| compound | symmetry | functional | Eg (r2SCAN, no SOC) [eV] | observed |
|---|---|---|---|---|
| Li₃SbSe₃ | R3c, rhombohedral | DFT (r2SCAN) | 2.42 | - |
| C₃₀H₃₄ | P1̄, triclinic | DFT (r2SCAN) | 0.93 | - |
| vacancy-ordered double perovskite cesium hexachlorostannate | Fm3̄m, cubic | DFT (r2SCAN) | 3.09 | optical gap = 4.89 eV (powder, diffuse reflectance) |
| FrO₈S₂Tl | R3̄, rhombohedral | DFT (r2SCAN) | 3.13 | - |
| K2MgS2 | Ibam | DFT (r2SCAN) | 3.55 | - |
| AgZn2AlO4 | I-42m | DFT (r2SCAN) | 0.77 | - |
| Br₂CuK | Cmcm, orthorhombic | DFT (r2SCAN) | 1.90 | - |
| C₈H₁₀K₄O₁₃ | C2, monoclinic | DFT (r2SCAN) | 5.01 | - |
| C₁₄H₂₀Se₄ | P2₁/c, monoclinic | DFT (r2SCAN) | 3.32 | - |
| HO₅Rb₅Si | C2/m, monoclinic | DFT (r2SCAN) | 3.36 | - |
| Cs₄F₁₀W | I4, tetragonal | DFT (r2SCAN) | 2.49 | - |
| CsN₄Na₃O₁₂ | R32, rhombohedral | DFT (r2SCAN) | 3.31 | - |
| SrLa2SnO6 | R3 | DFT (r2SCAN) | 4.16 | - |
| I₂Li₅N | Immm, orthorhombic | DFT (r2SCAN) | 2.92 | - |
| C₁₇H₁₀F₄N₂ | P1̄, triclinic | DFT (r2SCAN) | 2.26 | - |
| CaNaPaS₄ | Imma, orthorhombic | DFT (r2SCAN) | 1.94 | - |
| F₉Ga₂Tl | P321, trigonal | DFT (r2SCAN) | 3.90 | - |
| Ba₂Bi₂Ca | Ibam, orthorhombic | DFT (r2SCAN) | 0.90 | - |
| barium stannate | R3̄m, rhombohedral | DFT (r2SCAN) | 3.06 | BaSnO3 (perovskite, Pm-3m): band gap = 3.1 eV |
| K2SrBr2Cl2 | C2/m | DFT (r2SCAN) | 5.19 | - |
| PbS₆Sr₅ | C2/m, monoclinic | DFT (r2SCAN) | 2.93 | - |
| Ca2BiInO6 | P21/c | DFT (r2SCAN) | 1.90 | - |
| ClF₂HPb | P2₁/m, monoclinic | DFT (r2SCAN) | 4.55 | - |
| Na₆S₇Sn₂ | C2/c, monoclinic | DFT (r2SCAN) | 2.65 | - |
| K2NaLuF6 | Fm-3m | DFT (r2SCAN) | 6.13 | - |
| TeO2 | Fdd2 | DFT (r2SCAN) | 3.56 | TeO2 (α, P41212): optical gap = 3.75 eV |
| Li2SrCeCl8 | P2/m | DFT (r2SCAN) | 1.30 | - |
| Br₉CdCs₃Ge₂ | P3̄m1, trigonal | DFT (r2SCAN) | 1.51 | - |
| C₁₆H₁₄Cu₂I₂N₄S₂ | P2₁/c, monoclinic | DFT (r2SCAN) | 1.50 | - |
| Ba3SiO3(PO4)(OH) | C2 | DFT (r2SCAN) | 5.87 | - |
| Cl₆GaScTl₂ | R3̄, rhombohedral | DFT (r2SCAN) | 2.93 | - |
| BaLa₂S₄ | Pnma, orthorhombic | DFT (r2SCAN) | 2.24 | - |